formula  symmetry  case  theory  formation energy [eV per atom]  lab value
CrMo2O6  P42/mnm  -  HSE06 hybrid DFT  -2.01  -
MnFe2IrO6  Ibca  -  r2SCAN+U  -1.46  -
VMoS4F  P1  -  r2SCAN+rVV10  -1.26  -
Co2InAlO6  Pnma  spin-restricted  r2SCAN+U  -1.87  -
manganese bismuthide (MnBi)  P4/nmm  -  r2SCAN+rVV10  0.23  MnBi (P63/mmc): formation enthalpy -19.61 kJ/mol (powder)
LaAl4Si3  R-3m  -  r2SCAN meta-GGA  -0.20  -
MnFeF6  P1  -  r2SCAN+U  -2.70  -
Ga3P4  Cm  -  r2SCAN+rVV10  -0.41  -
TiRu2  Cm  -  r2SCAN meta-GGA  -0.53  -
BaAcTiS4  P4/nmm  -  HSE06 hybrid DFT  -2.08  -
Y3Rh2Sb3  R-3m  -  r2SCAN meta-GGA  -1.08  -
ZrTa2Ge3  P1  -  r2SCAN meta-GGA  -0.47  -